DFT results

## Cl₃CsPb (space group R3m)
r2SCAN+rVV10 results
volume per atom: 35.7 Å^3/atom
experiment: Cl3CsPb (Pm-3m): volume = 35.22 Å³/atom (diffraction)

## NiS (space group P42/mmc), on the lattice of PtS
PBEsol results
Debye temperature from elastic wave velocities: 342.3 K
experiment: unstrained NiS (phase not stated): Debye temperature = 287 K (calorimetric, from heat capacity near 40 K, apparently counted per formula unit rather than per atom)

## Ag₃Cu₃Sn₂ (space group Pm), uniaxial strain ε = -1.6% along [001]
PBEsol results
calculated energy band gap: 0.00 eV

## Br₁₂CdCs₄Pb₃ (space group Im-3m), biaxial ε∥ = +2.4%, (001) plane
SCAN results
calculated lowest direct bandgap: 2.711 eV

## In6Se7 (space group P21/m)
PBEsol results
volume per atom: 25.1 Å^3/atom
experiment: In6Se7 (P21): volume = 25.55 Å³/atom (diffraction)

## Al₂Ni (space group Immm), biaxial ε∥ = -2.4%, (001) plane
PBEsol results
volume per atom: 13.0 Å^3/atom

## ordered Ga₀.₅Al₀.₅P₀.₅Sb₀.₅ (space group Pmm2)
PBE+D3(BJ) results
remark: doubtful: it includes the strain energy of another functional's geometry
ΔEf: -0.22 eV atom⁻¹

## InPb (space group R-3m)
PBE results
Debye temperature from elastic wave velocities: 102.9 K

## BrCd₂Sb (space group P3m1), at 2 gigapascals
PBE+D3(BJ) results
volume per atom: 28.6 Å^3/atom

## Ti2NbN3 (space group C2/m)
r2SCAN results
D(E) averaged from about 0.4 eV below to about 0.4 eV above EF: 0.426 states/eV per atom
total energy with respect to the C2/m configuration with 50% unlike-atom pairs: -6.197 meV per atom

## As₂Se₂SnTi (space group Imm2)
r2SCAN+rVV10 results
D(E) averaged from about 0.2 eV below to about 0.2 eV above EF: 0.639 states/eV per atom

## LaIrSi-type AsBaPt
r2SCAN results
remark: doubtful: it includes the strain energy of another functional's geometry
ΔEf: -1.14 eV atom⁻¹

## B2 MnPd (space group Pm-3m)
WC results
remark: not the ground state
D(E) averaged from about 0.2 eV below to about 0.2 eV above EF: 0.562 states/eV per atom
⟨vF⟩: 5.913 10⁵ m/s
DOS spin polarization near EF: -41.74 %
maximum local spin moment: 3.847 Bohr magnetons
experiment: MnPd (CuAuI type, P4/mmm): ordered moment = 4.4 μB (for Mn, 298 K, neutron diffraction)

## Mg₂MnSe₃ (space group C2/m)
PBEsol results
volume per atom: 19.8 Å^3/atom

## KSrCO3F (space group P-6m2), +1.5% uniaxial strain along [0001], other dimensions held
HSE06@PBE results
calculated lowest direct bandgap: 5.937 eV
experiment: unstrained KSrCO3F (P-6m2): optical gap = 6.36 eV (single crystal, UV transmission cut-off wavelength)

## HfN₂W (space group P-6m2)
SevenNet-0 (machine-learned potential) results
bulk modulus K: 476 GPa